Simulation summary

SnGe₃Si₂N₈ (No. 6) | HSE06@PBE | calculated band-gap energy: 3.65 eV
TaWCo6 (P-6m2), no spin | DFT (PBE) | calculated band-gap energy: 0.00 eV
K₂AgVSe₄ (No. 70), -3% biaxial strain in the (001) plane | DFT (PBEsol) | calculated band-gap energy: 0.92 eV
zinc-blende AlAs (No. 216) | GW (G0W0@PBE) | calculated band-gap energy: 2.14 eV; vs experiment: band gap 2.2 eV (zinc blende, 300 K)
Ga₂B₂N₃As (No. 25) | HSE06@PBE | calculated band-gap energy: 2.13 eV
Ge₃Si (No. 156), +0.75% biaxial strain in the (0001) plane | PBE0 | calculated band-gap energy: 1.40 eV
GaBNSb (No. 187), at 1 GPa | DFT (LDA) | calculated band-gap energy: 0.00 eV
FeGa₃ (No. 136) | RPBE | calculated band-gap energy: 0.46 eV
TiTaGe₂ (No. 25), +1% biaxial strain in the (100) plane | DFT (PBE) | calculated band-gap energy: 0.00 eV
Na₆CS (No. 47), at 3 GPa | DFT (PBEsol) | calculated band-gap energy: 0.00 eV
ZnGaAlSe4 (I-4), at 2 GPa | DFT (PBEsol) | calculated band-gap energy: 1.94 eV
GeO₂ (No. 20), +1% biaxial strain in the (001) plane | DFT (PBE) | calculated band-gap energy: 3.53 eV; vs experiment: unstrained GeO2 (rutile, P42/mnm): band gap 4.68 eV (10 K, optical absorption)
Ta₃NbO₁₀ (No. 25), +4.5% uniaxial strain along [001] | HSE06@PBE | calculated band-gap energy: 3.86 eV
ZrSe2 (Pca21) | DFT (PBE) | calculated band-gap energy: 0.51 eV; vs experiment: ZrSe2 (P-3m1): band gap 1.2 eV
Mg₂Zn₃O₅ (No. 166), -1% uniaxial strain along [11-20] | DFT (LDA) | calculated band-gap energy: 1.73 eV; vs experiment: Zn0.6Mg0.4O (alloy, wurtzite, P63mc): optical gap 4.35 eV (film, 298 K, approximate, excitonic absorption edge, barrier layers, optical transmittance)
NiCo₂Si₃ (No. 123) | DFT (r2SCAN) | calculated band-gap energy: 0.00 eV